Calculated properties

SCAN predicts that YAlN2 (R-3m) has a volume of 11.4 Å³ per atom.
Stillinger-Weber (force field) gives HgCdSSe (P3m1) a volume of 26.4 Å³ per atom.
rev-vdW-DF2 predicts that AlBAs2 (C2/m) has a volume of 17.7 Å³ per atom.
PET-OMat-S (machine-learned potential) predicts that Co3GdB2 (P6/mmm) has a volume of 11.0 Å³ per atom. Measurements on Co3GdB2 (P6/mmm) find a volume of 11.29 Å³/atom (diffraction).
r²SCAN+rVV10 gives fluorite-type cobalt disilicide (Fm-3m) a volume of 12.5 Å³ per atom. Measurements on it find a volume of 12.87 Å³/atom (diffraction).
CHGNet 0.3.0 (machine-learned potential) predicts that NiPt5Si3 (Amm2) ((001)-plane biaxial strain: -2%) (remark: doubtful: it relaxed to a cell whose proportions differ from the given one's by over 8%) has a volume of 14.6 Å³ per atom.
PBE+D3(BJ) gives PtSSe (C2/m) a volume of 18.8 Å³ per atom.
PBEsol+D3(BJ) predicts that BaZnC2O6 (R-3m) has a volume of 11.9 Å³ per atom.
PBEsol gives L10 ZnPd a volume of 13.7 Å³ per atom. As measured, ZnPd (P4/mmm) has a volume of 14.06 Å³/atom (diffraction).
LDA predicts that Al2NP (P3m1) (P = 1.5 GPa) has a volume of 14.5 Å³ per atom.
PBEsol gives TiV2Ta2C5 (I4/mmm) a volume of 10.0 Å³ per atom.
PBE predicts that elemental sulfur (P3_121) has a volume of 32.3 Å³ per atom. As measured, S (Fddd) has a volume of 25.78 Å³/atom (diffraction).
PBE gives CsRbI8 (Pc) (+1% biaxial strain in the (001) plane) a volume of 52.6 Å³ per atom.
Stillinger-Weber (force field) gives ordered CdS0.5Se0.5 (P3m1) ((10-10)-plane biaxial strain: +1.6%) a volume of 26.8 Å³ per atom.
PBEsol gives scandium orthoniobate (P2_1) a volume of 10.8 Å³ per atom.
rev-vdW-DF2 predicts that PbSiGe2 (P-4m2) ((001)-plane biaxial strain: +1%) has a volume of 27.2 Å³ per atom.
PBEsol predicts that Zn2CdMg2O5 (R3m) has a volume of 12.6 Å³ per atom.
PBEsol gives MnFeCo3Ni3 (P4mm) (-1% uniaxial strain along [110]) a volume of 10.5 Å³ per atom.
PBE predicts that lead zirconate titanate 50/50 (Pmm2) ((010)-plane biaxial strain: +0.5%) has a volume of 14.4 Å³ per atom.
r2SCAN gives ScLuSi2O7 (C2) (ordered, space group C2, 100% unlike pairs) a volume of 12.0 Å³ per atom.
PBEsol predicts that VHfCSi (R3m) (P = 10 GPa) has a volume of 12.7 Å³ per atom.
PBEsol gives SiSn (Pmma) a volume of 26.7 Å³ per atom.
PET-MAD-S 1.6 (machine-learned potential) predicts that Ag2LiGe (Fm-3m) has a volume of 16.1 Å³ per atom. Measurements on it find a volume of 15.82 Å³/atom (diffraction).
Stillinger-Weber (force field) predicts that ordered ZnTe0.25Se0.75 (P-43m) (P = 4 GPa) has a volume of 23.1 Å³ per atom.
PET-OMat-S (machine-learned potential) gives FeRuY2Si2 (P-4m2) a volume of 18.5 Å³ per atom.
PBEsol gives NaCl-type sodium iodide ((111)-plane biaxial strain: +0.5%) a volume of 33.0 Å³ per atom. In experiments on unstrained NaI (Fm-3m), the volume is 33.90 Å³/atom (diffraction).
PBEsol predicts that Ga4Zn (Ccce) has a volume of 17.9 Å³ per atom.
PET-OMAD-S+D3(BJ) (machine-learned potential) gives BiSbSe3 (R3m) ((0001)-plane biaxial strain: +0.5%) a volume of 25.8 Å³ per atom.
r²SCAN+rVV10 gives δ′-NbN (P63/mmc) a volume of 11.0 Å³ per atom. In experiments on it, the volume is 10.55 Å³/atom (diffraction).
PBEsol gives RuHfSn2O6 (Fm-3m) a volume of 12.8 Å³ per atom.
PBE predicts that Bi3MnTb5 (P6_3/mcm) has a volume of 27.5 Å³ per atom.
PBE+U gives AgNiFeF6 (P42nm) a volume of 13.4 Å³ per atom.